| formula | symmetry | functional | result | experimental value |
|---|---|---|---|---|
| MnRh3H4 | Pm-3m | r2SCAN | ⟨q_Bader⟩(Mn) 1.07 e; ⟨q_Bader⟩(Rh) -0.08 e; ⟨q_Bader⟩(H) -0.20 e | - |
| GaCr3VTe8 | R3m | r²SCAN+rVV10 | elastic stiffness constant C11 81.6 GPa; elastic stiffness constant C12 30.5 GPa; elastic stiffness constant C13 25.0 GPa; elastic stiffness constant C33 80.7 GPa; elastic stiffness constant C44 15.3 GPa; elastic stiffness constant C14 1.1 GPa | - |
| tetragonal InZnCu2Se4 | I-42m | r2SCAN | interband imaginary permittivity ε″ at 0.5 eV 15; interband imaginary permittivity ε″ at 0.75 eV 9.0; interband imaginary permittivity ε″ at 1 eV 3.9; interband imaginary permittivity ε″ at 1.25 eV 0.85; interband imaginary permittivity ε″ at 1.5 eV 0.25; interband imaginary permittivity ε″ at 2 eV 0.67 | - |
| monoclinic PaCs3Cl7 | Cm | r²SCAN+rVV10 shifted to the HSE06 gap | refractive index at 589 nm in a direction 10° from the a axis 1.62; refractive index at 589 nm for light polarized nearly perpendicular to the ab plane 1.63; RI at 589 nm (along b) 1.64 | - |
| trigonal AcLiSbH | P3m1 | r2SCAN | ⟨q_Bader⟩(Li) 0.85 e; ⟨q_Bader⟩(Ac) 1.81 e; ⟨q_Bader⟩(Sb) -1.91 e; ⟨q_Bader⟩(H) -0.75 e | - |
| YBiO3 | C2/m | HSE06 | calculated band gap 3.31 eV | YBiO3 (defective fluorite-type cubic, Fm-3m): smallest direct gap 3.6 eV (film, spectroscopic ellipsometry and optical transmission) |
| trigonal PuSrCsBr6 | P-31c | r²SCAN+rVV10 | size of the spin moment per plutonium atom with spin-orbit interaction included 4.64 μB; total spin magnetic moment with spin-orbit coupling 4.86 μB per formula unit | - |
| cubic Ga16Ru7Zr6 | Fm-3m | r2SCAN | CIELAB lightness L* 79; a* value -2; CIE b* 15; colour coordinate C* (CIELAB) 15 | - |